Compound & Space group & System & Theory & Remark & Result & expt. \\
\hline
ReTe₂ & - & 2D form & MACE-MPA-0 (machine-learned potential) & - & minimum optical phonon frequency ω_min at the Γ point (imaginary modes negative) 90.83 1/cm & - \\
Ti₃Pt & Pm-3n, #223 & -1.5% uniaxial deformation along [111] & PET-OMat-S (machine-learned potential) & - & cell volume per atom 15.9 Å3/atom & unstrained Ti3Pt (Pm-3n): volume = 15.91 Å³/atom (diffraction) \\
Y₃Sc₄N₇ & R-3m, #166 & ordered R-3m structure with 14% unlike-atom pairs & TPSS & doubtful: it includes the strain energy of another functional's geometry & enthalpy of formation -1.89 eV/atom & - \\
InGaAl₆N₈ & Pm, #6 & +2.4% uniaxial deformation along [010] & HSE06@PBE & - & calculated minimum direct energy gap 3.852 eV & - \\
Cu₂InAlSe₄ & I-4, #82 & +1.5% uniaxial deformation along [100] & PET-OMat-S (machine-learned potential) & - & cell volume per atom 23.8 Å3/atom & - \\
VPtTe₄ & P2/m, #10 & - & WC & - & DOS within ~0.2 eV of E_F 0.636 states/eV per atom; near-E_F spin polarization 48.31 %; maximum local spin moment 1.722 μ_B & - \\
GeSi8C3 & Cm & - & PET-MAD-S 1.6 (machine-learned potential) & - & incompressibility 94 GPa & - \\
ordered CdTe₀.₅Se₀.₅ & Cm, #8 & +3% uniaxial deformation along [010] & DFT-PBE & - & average electron effective mass 0.05 m0 & - \\
ZrCl₃ & P6₃/mcm, #193 & -2.4% isotropic strain within the (10-10) plane & PBE+D3(BJ) & - & cell volume per atom 24.9 Å3/atom & unstrained ZrCl3 (C2/m): volume = 40.84 Å³/atom (diffraction) \\
ScPb₂TaO₆ & Amm2, #38 & - & DFT-PBEsol & - & cell volume per atom 13.6 Å3/atom & - \\
Nb2MoN3 & Immm & - & DFT (LDA) & - & cell volume per atom 10.1 Å3/atom & - \\
Ti₂Nb₃CN₄ & Immm, #71 & +2.4% biaxial strain in (010), no Poisson relaxation & DFT-PBEsol & doubtful & E(ε) − E(0) 25.86 meV per atom & - \\
Sc₃In₂Al₃N₈ & Cm, #8 & - & DFT (LDA) & doubtful & average electron effective mass 0.71 m0 & - \\
β-Ge₃N₄ & - & +1.2% isotropic strain within the (0001) plane & DFT-PBEsol & - & cell volume per atom 12.8 Å3/atom & - \\
InCuO & Cmme & at 10 GPa & revPBE & - & cell volume per atom 14.7 Å3/atom & - \\
SrAl2Si2 & P-3m1 & - & DFT-r2SCAN & - & DOS within ~0.2 eV of E_F 0.088 states/eV per atom; melting point 1296 K & melting point = 1293 K (thermal analysis) \\
ordered W₀.₇₅Mo₀.₂₅S₂ & P-6m2, #187 & - & r2SCAN+D3(BJ) & - & cell volume per atom 17.9 Å3/atom & - \\
Ga₂AlAsSb₂ & Imm2, #44 & - & rSCAN & - & calculated minimum direct energy gap 0.369 eV & - \\
Sr₂H₂ClBr & P4mm, #99 & under +4.5% shear between [110] and [001] & DFT-PBEsol & without LO-TO splitting & highest phonon wavenumber at q = 0 (without LO–TO splitting) 944 1/cm & - \\
Na₃VP₂Cl₂ & Fmm2, #42 & - & PET-OMat-S (machine-learned potential) & without LO-TO splitting & highest phonon wavenumber at q = 0 (without LO–TO splitting) 494 1/cm & - \\
Cs₂Nb₂I₃Br₃ & Amm2, #38 & -0.5% isotropic strain within the (001) plane & DFT (LDA) & without LO-TO splitting & highest phonon wavenumber at q = 0 (without LO–TO splitting) 295 1/cm & - \\
Ag₃Al₅ & P4/mmm, #123 & +2% isotropic strain within the (001) plane & DFT-r2SCAN & - & relative change in the (001) interplanar spacing -1.472 % & - \\
Ga3Al3NP5 & Pmm2 & - & PET-OMAD-S (machine-learned potential) & without LO-TO splitting & highest phonon wavenumber at q = 0 (without LO–TO splitting) 496 1/cm & - \\
GaAlNAs & P3m1 & - & PET-OMat-S (machine-learned potential) & - & cell volume per atom 16.5 Å3/atom & - \\